DFT results

compound & symmetry & system & lab value & functional & remark & result \\
\hline
ordered Sn$_{0.5}$Ge$_{0.25}$Si$_{0.25}$O$_2$ & I-4, tetragonal & - & - & PBEsol & - & mean electron effective mass 0.20 electron masses \\
Al$_6$P$_3$As$_2$Sb & C2, monoclinic & +3.6% shear strain between [010] and [001] & - & PBEsol & - & mean distance to the nearest neighbour 2.414 Å; shortest distance from P to its first shell of neighbours 2.372 Å; longest distance from P to its first shell of neighbours 2.430 Å \\
RbAu & Pm-3m, cubic & -4.5% biaxial strain in the (001) plane, other dimensions held & - & revPBE & - & energy relative to the unstrained cell 17.01 meV/atom; mean in-plane stress, positive in tension -1.821 GPa \\
In3P2As & P3m1 & - & - & LDA & - & bulk modulus 67 GPa \\
FeCoGeSi & P2$_1$, monoclinic & +1% biaxial strain in the (001) plane & - & PET-OMat-S (machine-learned potential) & - & volume 11.9 Å³ per atom \\
diamond cubic Si & - & - & volume = 20.02 Å³/atom (298 K, diffraction) & PBEsol & - & volume 20.0 Å³ per atom \\
ordered LiAlSi$_{0.5}$Ge$_{1.5}$O$_6$ & P1, triclinic & -1.6% uniaxial strain along [100] & - & PBE & - & longest distance from Ge to its first shell of neighbours 1.790 Å; mean transverse strain 0.491 % \\
LiNbO$_3$ & P4mm, tetragonal & - & LiNbO3 (R3c): optical gap = 3.91 eV (UV absorption edge at an absorption coefficient of 20 cm-1) & PBE & doubtful: the cells may differ in a second way, such as a distortion that only some of them made, so their differences needn't come from the stated change & calculated band gap 1.88 eV \\
In2GaSb3S9 & - & sheet & - & LDA & - & hole mass (harmonic mean over directions) 0.504 m_e \\
tetragonal ZnAu₂GeS₄ & I-42m & at 6 GPa & - & SevenNet-l3i5+D3(BJ) (machine-learned potential) & - & volume 19.9 Å³ per atom \\
CdVAsO$_6$ & P-1, triclinic & - & - & PBE+U & doubtful & hole mass (harmonic mean over directions) 1.455 m_e \\
K3As5O9 & P31m & - & - & PBEsol & - & volume 20.0 Å³ per atom \\